compound, symmetry, case, lab value, theory, remark, result
ZrSc₇Bi₄, "I4̄2m, No. 121", on the lattice of ZrSc7Sb4, -, SOGGA, -, density of states within about 0.4 eV of the Fermi energy 0.843 states/eV per atom
Y₂ZnNi₃, "R3̄m, No. 166", -, -, r2SCAN, without LO-TO splitting, highest-frequency Γ mode without LO–TO splitting 248 cm⁻¹
4H-zinc sulphide, -, +1.2% biaxial strain in the (0001) plane, "unstrained ZnS (4H, P63mc): band gap 3.85 eV", MN15, -, theoretical Eg 4.85 eV
LaRu₂In₂C, "P4/mmm, No. 123", -, -, PBEsol, -, E_form -0.17 eV/atom
cubic BAs, F-43m, "+2% uniaxial strain along [001], other dimensions held", -, SCAN+rVV10, -, energy difference ΔE with respect to the unstrained lattice 4.879 meV per atom; longitudinal stress in uniaxial tension (+) or compression (−) 5.750 GPa
SrTiO3, R3c, -, SrTiO3 (Pm-3m): volume 11.91 Å³/atom (diffraction), PBEsol, -, mean atomic volume 11.8 A^3/atom
Ba₂SnPbO₆, "C2/m, No. 12", "+2% uniaxial strain along [100], other dimensions held", -, r2SCAN, -, softest optical mode frequency at q = 0 (negative if unstable) -26.44 cm⁻¹
ordered Ga₀.₂₅Al₀.₇₅N, "R3̄m, No. 166", +0.75% uniaxial strain along [1-100], "Ga0.25Al0.75N (alloy, wurtzite, P63mc): band gap 5.25 eV (film, 300 K, deep-UV photoluminescence)", PBEsol, -, theoretical minimum direct band gap 3.726 eV
Sc₂InAuO₆, "P1̄, No. 2", -, -, MACE-MPA-0 (machine-learned potential), -, Voigt–Reuss–Hill shear modulus 53.57 GPa; aggregate Young's modulus Y (VRH) 141.3 GPa; maximum zone-centre vibrational frequency of the computational cell 600.1 cm⁻¹; enthalpy of mixing ΔH_mix from the P1̄ end members Sc₃AuO₆ and In₃AuO₆ 11.76 meV per atom; VRH Poisson's ratio 0.319; polycrystalline longitudinal elastic wave velocity vl 5.451 km s⁻¹
LiInRuH₆, "P312, No. 149", -, -, r2SCAN, -, electron band mass 0.58 m₀
ordered CdAl₀.₅In₁.₅O₄, "R3̄m, No. 166", -, -, r2SCAN, -, electron band mass 0.23 m₀
Hf₂MoAg, "Fm3̄m, No. 225", -, -, HSE06, -, density of states within about 0.2 eV of the Fermi energy 0.560 states/eV per atom; average electron speed at the Fermi level 5.355 10⁵ m/s